Task: estimate the r2SCAN result for Pb4Ge3Sn (Cmm2, orthorhombic) ((100)-plane biaxial strain: +3%, cell clamped out of plane).
Answer: mean nearest-neighbor separation 2.719 angstrom, shortest Sn–X distance (X in the first shell) 2.722 angstrom and maximum first-shell bond length around tin 2.967 angstrom

Task: estimate the PBEsol+U result for delafossite PdCoO2 (R-3m) (+1% uniaxial strain along [0001]).
Answer: N(E) within ~0.2 eV of EF 0.130 states/eV per atom, E(ε) − E(0) 1.639 meV per atom and uniaxial stress (+ tensile, − compressive) 5.146 GPa

Q: What does BEEF-vdW give for BeCu2PbSe4 (Ama2, orthorhombic)?
A: The N(E) within ~0.4 eV of EF is 0.417 states/eV per atom.

Task: estimate the SOGGA result for TaRuCoGa (P-43m, cubic) (remark: doubtful: it includes the strain energy of another functional's geometry).
Answer: E_form -0.44 eV atom⁻¹

Q: What does optPBE-vdW give for Hg2CdSTe2 (I-4m2, tetragonal) (remark: without LO-TO splitting)?
A: The top zone-centre optical mode is 197 cm⁻¹.

Q: What does vdW-DF-cx give for PbB2O4 (Cccm)?
A: The electron effective mass m* is 1.05 m_e.

Q: What does MACE-MPA-0 (machine-learned potential) give for FePt3B4 (Pmm2, orthorhombic)?
A: The E_form is 0.11 eV atom⁻¹.

Task: estimate the MACE-MPA-0 (machine-learned potential) result for Au2CdGeTe4 (Amm2, orthorhombic).
Answer: average volume per atom 33.3 Å³ per atom

Q: What does MS-PBEl give for CsKP3 (Fmmm, orthorhombic)?
A: The electron effective mass m* is 1.39 m_e.

Task: estimate the HSE06 result for Ba2GaFe3O8 (P3, trigonal) (remark: not the ground state).
Answer: computed E_gap 3.12 eV

Q: What does r2SCAN give for Y4Li2InGa (R-3m, rhombohedral)?
A: The volumetric mass density is 4.660 g/cc, the mean nearest-neighbor separation is 3.112 angstrom, the lattice constant a is 5.188 angstrom, the cell length c is 25.41 angstrom and the mean distance between the lithium site and the 14 closest atoms is 3.391 angstrom.

Q: What does PBEsol give for GaP (R-3m, rhombohedral) (+3% shear deformation between [11-20] and [1-100])?
A: The mean nearest-neighbor separation is 2.280 angstrom, the shortest P–X distance (X in the first shell) is 2.203 angstrom and the maximum first-shell bond length around phosphorus is 2.381 angstrom.

Q: What does PBEsol give for Mg2Hg5STe6 (Cm, monoclinic)?
A: The E_form is -0.34 eV atom⁻¹.

Q: What does r2SCAN+D3(BJ) give for CsLaPb2O6 (P4/mmm, tetragonal)?
A: The N(E) within ~0.2 eV of EF is 0.223 states/eV per atom.

Q: What does HSE06 give for MgVO3 (R-3) (spins ferromagnetic)?
A: The maximum atom-resolved spin moment is 0.822 μ_B.

Q: What does rev-vdW-DF2 give for alpha-As2Te3?
A: The electron effective mass m* is 0.17 m_e.
As measured, it has an electron mass of 0.36 m_e (300 K).

Q: What does PBEsol give for BaSrMnSbO6 (F-43m, cubic)?
A: The average volume per atom is 12.7 Å³ per atom.

Q: What does AK13 give for Ba2UCuO6 (I4/m, tetragonal)?
A: The magnetic moment is 0.10 μB/atom.

Q: What does DSH give for rhombohedral KNbO3 (R3m) (+0.75% shear strain between [11-20] and [1-100])?
A: The computed direct gap Eg,dir is 5.991 eV.

Q: What does PET-OMat-S+D3(BJ) (machine-learned potential) give for LiNa2VSe4 (I-42m)?
A: The E_form is -0.83 eV atom⁻¹.

Task: estimate the LDA result for ScAuTe2 (R-3m) (on the lattice of ScInTe2).
Answer: N(E) within ~0.2 eV of EF 0.382 states/eV per atom and average electron speed at the Fermi level 3.454 10⁵ m/s

Task: estimate the HSE12s result for CdZn3S2Se2 (Pmm2, orthorhombic).
Answer: bulk modulus 66 GPa

Task: estimate the PBEsol+SOC result for MgFeSn (P4/nmm, tetragonal) (collinear uudd ordering).
Answer: maximum atom-resolved spin moment 2.028 μ_B and max. abs. orbital moment on a single atom 0.105 μ_B

Task: estimate the PET-OMAD-S (machine-learned potential) result for Cd3Zn2S3Te2 (I-4m2, tetragonal).
Answer: bulk modulus 55 GPa

Q: What does rev-vdW-DF2 give for In4Ga2Se5S (P3m1, trigonal) (P = 4 GPa)?
A: The computed E_gap is 0.38 eV.

Task: estimate the LDA result for Sc2Ti2BiSb (I4mm).
Answer: N(E) within ~0.2 eV of EF 1.202 states/eV per atom

Task: estimate the BEEF-vdW result for Ca3ZnO (Pm-3m, cubic) ((110)-plane biaxial strain: +2%).
Answer: N(E) within ~0.2 eV of EF 0.617 states/eV per atom, E(ε) − E(0) 5.038 meV per atom and mean biaxial stress (tension positive) 1.796 GPa

Q: What does PET-OMAD-S (machine-learned potential) give for Ti2MoGe2Si4 (C222, orthorhombic) ((100)-plane biaxial strain: +1.5%, cell clamped out of plane)?
A: The E(ε) − E(0) is 7.183 meV per atom and the mean biaxial stress (tension positive) is 5.289 GPa.

Q: What does MACE-MPA-0 (machine-learned potential) give for Ca4Ir2Rh2AlGa (C2, monoclinic)?
A: The E_form is -0.64 eV atom⁻¹.

Q: What does PET-OMAD-S (machine-learned potential) give for B2Al5As4Bi3 (R3m, rhombohedral) (P = 4 GPa)?
A: The average volume per atom is 22.1 Å³ per atom.

Task: estimate the OFR2 result for L12 PdCu3 (Pm-3m) (-0.75% uniaxial strain along [110]).
Answer: average volume per atom 12.2 Å³ per atom
Measurements on unstrained PdCu3 (Pm-3m) find a volume of 12.56 Å³/atom (diffraction).

Q: What does HSE06 give for MnCo2In3 (P4/mmm, tetragonal) (remark: doubtful)?
A: The elastic modulus C11 is 76.66 GPa, the elastic modulus C12 is 62.33 GPa, the elastic modulus C13 is 50.67 GPa, the elastic modulus C33 is 71.48 GPa and the elastic modulus C44 is -2.00 GPa.